## Sc2YN3 (space group C2/m, No. 12), S at the N position (site 1 of 2), 1-in-15 replacement
DFT-PBE results
remark: doubtful
substitution energy: 0.3 eV

## zirconium triselenide (space group P21/m, No. 11)
r2SCAN+D3(BJ) results
a: 5.426 Å
b lattice parameter: 3.759 Å
cell parameter along the c axis: 9.474 Å
lattice angle β of the conventional cell: 97.45 deg
observed: a = 5.415, b = 3.753 Å (monoclinic quasi-1D ZrSe3, 300 K, powder XRD, on the paper's own axes)